We ran DFT-PBEsol on Al2AgAuO4 (aluminum silver gold oxide) (P-6m2) and found that its hole eff. mass (directional harmonic avg.) is 0.434 mₑ, its VRH shear modulus G is 68.26 GPa, its Young's modulus (Voigt–Reuss–Hill average) is 182.0 GPa, its elastic tensor component C11 is 309.6 GPa and its elastic tensor component C12 is 93.00 GPa.

We ran DFT-r2SCAN on HfZr2N (hafnium zirconium nitride) (Cmc2_1) (biaxially strained by -3% in the (010) plane) and found that its electronic density of states near the Fermi level (within about 0.2 eV) is 0.642 states/eV per atom, its E_strain is 29.17 meV/atom and its ⟨σ∥⟩ (tension positive) is -8.913 GPa.

When the Ce-Pt-Zn compound CePt2Zn3 (P6/mmm) (biaxially strained by -1% in the (0001) plane) is calculated with DFT-PBEsol, the near-EF spin polarization is 42.34 %, the largest on-site spin moment is 0.377 μ_B, the E_strain is 1.833 meV/atom and the ⟨σ∥⟩ (tension positive) is -1.751 GPa.

We ran DFT-PBEsol on the Fe-Pt compound FePt (Pm-3m) (remark: not the ground state) and found that its electronic density of states near the Fermi level (within about 0.2 eV) is 1.397 states/eV per atom, its mean Fermi speed is 3.157 10⁵ m/s, its near-EF spin polarization is -81.83 %, its largest on-site spin moment is 2.969 μ_B and its ΔE (vs. P4/mmm phase) is 195.7 meV/atom. As measured, FePt (CuAuI type, P4/mmm) has an ordered moment of 2.8 μB (for Fe, 300 K, ordered, moment parallel to c, neutron diffraction).

When Ti6GaN (titanium gallium nitride) (R-3) is calculated with SCAN+rVV10 (remark: doubtful: it includes the strain energy of another functional's geometry), the formation energy from the elements is -0.7 eV atom⁻¹.

We ran DFT-HSE06 on TiRhCoGe (titanium rhodium cobalt germanide) (R3m) (biaxially strained by +0.8% in the (0001) plane) and found that its largest on-site spin moment is 1.772 μ_B.

We ran DFT-PBEsol on Ti2Si2O7 (C2/m) (+2.25% uniaxial strain parallel to [010]) and found that its unit-cell edge length a is 6.309 Å, its cell parameter along the b axis is 8.256 Å, its c is 4.749 Å, its theoretical density is 3.623 g/cc, its average nearest-neighbor distance is 1.702 Å and its minimum first-shell distance around Ti is 2.025 Å.

When SrBaSb (strontium barium antimonide) (I4/mmm) is calculated with DFT-PBEsol, the formation energy from the elements is -0.9 eV atom⁻¹.

When the Fe-Ir-In compound FeIr4In3 (P4/mmm) is calculated with r2SCAN+rVV10, the mean atomic volume is 16 Å³/atom.

We ran DFT-HSE06 on Sr4GeSeBr2 (P2/m) (in the Sr4GeSeI2 lattice) and found that its theoretical band gap is 0.4 eV.

When K2TaCl6 (potassium tantalum chloride) (Fm-3m) is calculated with SCAN (remark: doubtful: it includes the strain energy of another functional's geometry), the formation energy from the elements is -1.8 eV atom⁻¹. In the lab, it shows a formation enthalpy of -1684 kJ/mol (powder, 298.15 K, National Bureau of Standards evaluation of thermochemical measurements).

When Sr2Sc2O5 (strontium scandium oxide) (P4/mmm) (biaxially strained by -1.5% in the (100) plane) is calculated with DFT-HSE06, the theoretical minimum direct energy gap is 3.558 eV, the E_strain is 2.191 meV/atom and the ⟨σ∥⟩ (tension positive) is -1.813 GPa.

We ran DFT (LDA) on C4H8N2O2Se (P-1) (+3% uniaxial strain along [010], other dimensions held) (remark: doubtful) and found that its CBM effective mass is 3.66 mₑ.

When Ca2HfNb3Ir4 (C222) (at 2 GPa) is calculated with DFT-r2SCAN, the mean atomic volume is 21 Å³/atom.

When a sheet of ScSb3Se4Te2 (+3% uniaxial strain in its plane, at right angles to a shortest lattice vector, other dimensions held) is calculated with DFT-r2SCAN, the CBM effective mass is 0.21 mₑ.

We ran TPSS on Cd5Se4Te (I4/mmm) and found that its electronic density of states near the Fermi level (within about 0.2 eV) is 0.210 states/eV per atom.

When TlInSn2Bi2 (P1) is calculated with DFT-HSE06 (remark: doubtful), the electronic density of states near the Fermi level (within about 0.4 eV) is 0.411 states/eV per atom.

When HgAt2 (I-42d) is calculated with DFT-PBEsol, the elastic tensor component C13 is 8.83 GPa, the elastic tensor component C33 is 15.32 GPa, the elastic tensor component C44 is 7.87 GPa, the Poisson's ratio (Hill) is 0.283, the longitudinal sound speed in the polycrystalline material is 1.475 km s⁻¹ and the shear sound speed (polycrystalline) is 0.811 km s⁻¹.

When BeHgZn3Se5 (beryllium mercury zinc selenide) (Imm2) is calculated with PET-OMAD-S (machine-learned potential), the VRH shear modulus G is 26.89 GPa, the Young's modulus (Voigt–Reuss–Hill average) is 70.52 GPa, the Poisson's ratio (Hill) is 0.311, the longitudinal sound speed in the polycrystalline material is 4.063 km s⁻¹, the shear sound speed (polycrystalline) is 2.126 km s⁻¹ and the Debye temperature from elastic constants is 251.4 K.

When Ga2Al4P5As (P3m1) (biaxially strained by -4.5% in the (0001) plane) is calculated with DFT-PBEsol, the energy at which optical absorption first reaches 10 per micrometre is 3.001 eV, the reflectance at 589 nm is 31.58 %, the real part of the complex refractive index at 589 nm is 3.566, the extinction coefficient κ (λ = 589 nm) is 0.035, the real part of the complex refractive index at 193 nm is 1.340 and the extinction coefficient κ (λ = 193 nm) is 2.848.

We ran DFT-PBEsol on P2-NaCoO2 (P6_3/mmc) ([1-100]–[0001] shear strain: +4.5%) (remark: doubtful: two programs disagree under PBEsol) and found that its theoretical minimum direct energy gap is 0.976 eV.

When the Mg-Y compound Mg5Y (P6/mmm) is calculated with BEEF-vdW, the mean atomic volume is 25 Å³/atom.

We ran DFT-HSE06 on PbHg4S3Se2 (Imm2) and found that its mean atomic volume is 29 Å³/atom.

We ran r2SCAN+D3(BJ) on Cs4Rb4ZnHgBi4 (C2/m) and found that its mean atomic volume is 53 Å³/atom.

We ran DFT (LDA) on the Ta-Nb-W-Ti compound TaNb2W4Ti (R-3m) (remark: doubtful: it includes the strain energy of another functional's geometry) and found that its formation energy from the elements is 0.0 eV atom⁻¹.

We ran HSE06+D3(BJ) on Hf3NbS8 (hafnium niobium sulfide) (R-3m) and found that its electronic density of states near the Fermi level (within about 0.4 eV) is 0.227 states/eV per atom.

When SrCa3Ir2Ag2N2 (Pmma) is calculated with PET-MAD-S 1.6 (machine-learned potential), the incompressibility is 75 GPa.

We ran HSE06+D3(BJ) on NbWMoS6 (niobium tungsten molybdenum sulfide) (P3m1) (+3% uniaxial strain parallel to [11-20]) and found that its theoretical band gap is 0.0 eV.

We ran PET-MAD-S 1.6 (machine-learned potential) on MgPb4S5 (magnesium lead sulfide) (R-3m) (-0.5% uniaxial strain parallel to [11-20]) and found that its mean atomic volume is 25 Å³/atom.

We ran DFT-HSE06 on InBiS2 (indium bismuth sulfide) (C2/m) and found that its electronic density of states near the Fermi level (within about 0.2 eV) is 0.120 states/eV per atom.

We ran DFT-HSE06 on Ag2AsOF5 (Imm2) ((001) biaxial strain, ε∥ = +2%, ε⊥ = 0) and found that its theoretical band gap is 3.3 eV.

When SbNO2F6 (Cmmm) is calculated with HSE06+D3, the unit-cell edge length a is 6.856 Å, the c is 5.627 Å, the theoretical density is 3.288 g/cc, the average nearest-neighbor distance is 1.662 Å, the minimum first-shell distance around Sb is 1.887 Å and the first-shell Sb bond distance (max.) is 1.899 Å. Experimentally, it has a = 6.812, b = 7.352, c = 5.566 Å (150 K, X-ray diffraction, on the paper's own axes).